First-principles data

crystal	symmetry	system	functional	remark	V/N [Å3/atom]	experiment
γ-SeO2	-	-	r2SCAN+D3(BJ)	-	14	SeO2 (P42/mbc): volume 14.58 Å³/atom (139 K, diffraction)
Ga2O3	Pnma	-	PET-MAD-S 1.6 (machine-learned potential)	doubtful: a label or description may not fit the structure that was computed	12	Ga2O3 (C2/m): volume 10.44 Å³/atom (273 K, diffraction)
A-type Y2O3	-	-	LDA+U	-	13	Y2O3 (Ia-3): volume 14.87 Å³/atom (diffraction)
GeH3F	P2_1/c	-	r2SCAN+D3(BJ)	-	13	-
WNb	Cmme	-	SCAN	-	17	-
TaPt3Se8	C2/m	-0.8% uniaxial strain along [001]	rVV10	-	23	-
Mg2PbHg4Se7	R3m	at 4 GPa	r2SCAN meta-GGA	-	28	-
V3Nb3Ge2Si	P-62m	-	DFT (PBEsol)	-	15	-
CaPdBN	P4/nmm	+1% biaxial strain in the (110) plane	rMS-RPBEl	-	14	-
BaPdZn3	Pm-3m	-	r2SCAN meta-GGA	-	23	-
Cs2ZnSi	Cmcm	-3% biaxial strain in the (001) plane	BEEF-vdW	-	39	-
rhombohedral Bi2Se3	R-3m	-	r2SCAN+D3(BJ)	-	29	volume 28.38 Å³/atom (diffraction)
Mn2CoAl	F-43m	+1.5% (110) biaxial strain	N12	doubtful	11	-
AuPSe2	Pm	-	rev-vdW-DF2	-	25	-
Mg2Hg3S2Te3	Imm2	at 6 GPa	PET-OMAD-S (machine-learned potential)	-	22	-
ScHfTaO6	P-31c	-	SevenNet-0 (machine-learned potential)	-	12	-
TaWMo2S8	P3m1	-	r2SCAN+D3(BJ)	-	18	-
Ga3AlNAs3	R3m	-	LAK	-	21	-
PdRuSi2	P4mm	-	r2SCAN meta-GGA	-	14	-
CrB-type ScSi	Cmcm	+2% biaxial strain in the (100) plane	r2SCAN meta-GGA	-	19	-
Ba2CaNbS6	C2/m	at 1 GPa	DFT (PBEsol)	-	24	-
SmSF	P4/nmm	-	DFT (PBEsol)	-	17	volume 17.18 Å³/atom (diffraction)
Mg3HgZn3S7	R3m	-	HSE06 hybrid DFT	-	22	-
LiBi4Nb3O14	C2/c	-	DFT (PBEsol)	-	13	volume 13.56 Å³/atom (293 K, diffraction)